Computed values

GGA-PBEsol run on Ba2Sr6Ca (C2/m) finished: V/N = 52.2 Å3/atom
PET-OMAD-S (machine-learned potential) run on CaF2-type FeSi₂ finished: V/N = 12.7 Å3/atom [experimental value: FeSi2 (P4/mmm): volume 12.47 Å³/atom (diffraction)]
PET-OMat-S (machine-learned potential) run on MnNi3 (R-3m) finished: V/N = 11.3 Å3/atom [experimental value: MnNi3 (Pm-3m): volume 11.60 Å³/atom (diffraction)]
r²SCAN run on LiBeSb (P4/nmm) finished: V/N = 18.1 Å3/atom [experimental value: LiBeSb (P63mc): volume 16.78 Å³/atom (diffraction)]
GGA-PBEsol run on TaNbAu (Ima2) finished: V/N = 18.0 Å3/atom
SevenNet-l3i5 (machine-learned potential) run on NbWGe₂Si₂ (C2/m) finished: V/N = 15.0 Å3/atom
PET-MAD-S 1.6 (machine-learned potential) run on Hf₂GaSi₂ (C2/m) finished: V/N = 16.9 Å3/atom
r²SCAN run on V2CGe (R3m) finished: V/N = 11.7 Å3/atom